Compound	Space group	System	Theory	Result	experiment
LaLuTa2O8	P2	Sn substituting for Ta (site 2 of 2), 1 in 4	r2SCAN meta-GGA	a 5.200 Å; unit-cell edge length b 5.627 Å; c-axis lattice parameter 5.368 Å; average nearest-neighbor distance at the 6-coordinate dopant site 2.087 Å; volume change per atom 0.533 %	-
Sr₆S₅Se	C2/m, monoclinic	-	HSE06 hybrid DFT	a 7.443 Å; unit-cell edge length b 12.89 Å; c-axis lattice parameter 7.443 Å; ρ_calc 3.773 g/cc; average distance from each atom to its closest neighbor 3.010 Å; angle between the a and c axes of the conventional cell 109.5 °	-
SnN₂	Pa3̄, cubic	-	r2SCAN meta-GGA	a 5.087 Å	a = 5.068 Å
Y5RhPd4	P4/mmm	-	r2SCAN meta-GGA	a 3.486 Å; c-axis lattice parameter 17.37 Å; ρ_calc 7.654 g/cc; average distance from each atom to its closest neighbor 3.010 Å; separation of the closest pair of atoms 2.982 Å	-